r2SCAN meta-GGA run on InTl3Ca2 (P-3m1) finished: D_calc = 8.04 g/cm^3, energy relative to competing phases = 62 meV per atom, cohesive energy (E_coh) = 2.50 eV per atom, electronic density of states at the Fermi level N(E_F) = 0.45 per eV per atom
PBEsol, of the electrons alone run on TiRuTe (F-43m) finished: refraction index = 4.365, linear birefringence = 0.000
an independent-particle absorption spectrum (r²SCAN+rVV10, shifted to HSE06's gap) run on InOI (indium oxide iodide) (Pmmn) finished: 589 nm birefringence = 0.378, index of refraction at 589 nm = 2.29, calculated absorption onset offset E_onset − E_g = 0.39 eV
r²SCAN+rVV10 run on HgZnSe2 (I-42d) finished: V/N = 25 Å³ per atom
r2SCAN meta-GGA run on Pb2LiNaTe3 (R3m) finished: static dielectric constant ε_0 = 52
r2SCAN meta-GGA run on CaIrO3-type aluminum(III) oxide finished: V/N = 8 Å³ per atom; vs expt.: Al2O3 (R-3c): volume = 8.47 Å³/atom (300 K, diffraction)
r2SCAN meta-GGA run on MnP-type PtGe (Pnma) finished: enthalpy of formation = -0.5 eV per atom; vs expt.: formation enthalpy = -90.79 kJ/mol (direct synthesis calorimetry)
r²SCAN+rVV10 run on GaZn3Cs2Sb4 (C222) finished: calculated energy band gap = 0.0 eV
r²SCAN+rVV10 run on Pb2Ge10Te11I2 (Cm) finished: magnetic moment per atom = 0.0 μB/atom
r2SCAN meta-GGA run on PbSr3O4 (Pm-3m) finished: magnetic moment per atom = 0.0 μB/atom
r2SCAN meta-GGA run on K2Ba2Pt (R-3m), wavelength: 633, thickness: 10 finished: yellowness (b*) = 30, C* = 30, solar absorptance of a flat surface = 47 %, luminous transmittance T_lum at a film thickness of 10 nm = 74 %, photon-energy span of the hyperbolic band = 0.00 eV
r2SCAN meta-GGA run on Nb2BeBP (P-6m2), temperature: 300, doping: 20 finished: calculated E_g with SOC (negative values indicate band overlap) = -0.45 eV
r2SCAN meta-GGA run on BeK4P2 (R-3m) finished: high-frequency dielectric constant ε_∞ = 3.98
a learned potential, quasi-harmonic to first order, on a structure that the potential relaxed and DFT didn't run on Pd3Zr5H (P6_3/mcm) finished: α_L (directional avg., 300 K, ML potential) = 12.3 ppm/K, MLIP-predicted mode-averaged Gruneisen parameter at T = 300 K = 2.33, constant-volume temperature derivative of pressure at 300 K from a machine-learned force field = 5.12 MPa/K, lattice thermal expansion coefficient (1/a)(da/dT) at 300 K with an ML potential = -24.3 ppm/K, linear thermal expansion coefficient along the b axis at 300 K from a machine-learned potential = -24.3 ppm/K, axial thermal expansivity (1/c)(dc/dT) at 300 K from an ML potential = 85.4 ppm/K
r²SCAN+rVV10 run on HoCs3S3 (C2/m) (remark: 4f levels left out) finished: calculated minimum vertical gap between the valence and conduction bands = 2.76 eV
r2SCAN meta-GGA run on BeIrRuO (P3m1) finished: magnetic moment per atom = 0.0 μB/atom
r²SCAN+rVV10 run on NaCaSb (P63/mmc) finished: calculated minimum vertical gap between the valence and conduction bands = 0.60 eV
r2SCAN meta-GGA run on KNbO3 (potassium metaniobate) (R-3) finished: V/N = 15 Å³ per atom; vs expt.: KNbO3 (P4mm): volume = 12.98 Å³/atom (diffraction)
r²SCAN+rVV10 run on TcN (technetium mononitride) (F-43m) finished: enthalpy of formation = 0.0 eV per atom
PET-OMat, Reuss's bound at 300 K (on a structure that the potential relaxed and DFT didn't) run on RhLaGeSi (Cmcm) finished: K_R (300 K, MLIP) = 92 GPa
r²SCAN with spin-orbit coupling run on InPb2S2I (P3m1) finished: fraction of the CBM spin texture along a single axis (r2SCAN) = 64 %, CBM spin splitting (r2SCAN) = 44 meV, r²SCAN VB-edge uniaxial spin fraction = 50 %, VB-edge spin splitting Δ_v from r2SCAN = 29 meV, α_R (CBM, r2SCAN) = 1.09 eV Å
r2SCAN meta-GGA run on Ta4K2O11 (R-3c) finished: shear modulus = 51.6 GPa, tensile modulus = 142 GPa
r²SCAN+rVV10 run on RbLiCl2 (Cmcm) finished: D_calc = 2.60 g/cm^3, energy relative to competing phases = -2 meV per atom, cohesive energy (E_coh) = 3.48 eV per atom
r2SCAN meta-GGA run on AlYSi (P6_3/mmc) finished: V/N = 20 Å³ per atom; vs expt.: AlYSi (Cmcm): volume = 19.57 Å³/atom (diffraction)
r²SCAN+rVV10 run on LiIO2F2 (Imma) finished: enthalpy of formation = -1.5 eV per atom
HSE06 hybrid DFT run on WY6O12 (R-3) finished: enthalpy of formation = -3.5 eV per atom; vs expt.: formation enthalpy = -6694 kJ/mol, or -3.6515 eV/atom
r2SCAN meta-GGA run on Mg3CoC3N3 (P6_3/m) finished: D_calc = 2.90 g/cm^3, energy relative to competing phases = 401 meV per atom, cohesive energy (E_coh) = 4.88 eV per atom
r2SCAN meta-GGA run on TiTl2O3 (Pnma) finished: D_calc = 7.19 g/cm^3, energy relative to competing phases = 82 meV per atom, cohesive energy (E_coh) = 4.89 eV per atom
phonons alone in r²SCAN, at 300 K run on Al2Cu2La (I4/mmm) finished: electron mean free path λ at 300 K (r2SCAN) = 6.5 nm
r²SCAN+rVV10 run on Ag2Te3 (Fdd2) finished: magnetic moment per atom = 0.0 μB/atom
HSE06 hybrid DFT run on half-Heusler SnPtHf finished: calculated energy band gap = 1.2 eV
GGA-PBE run on YBaSi4 (P6/mmm) finished: enthalpy of formation = -0.4 eV per atom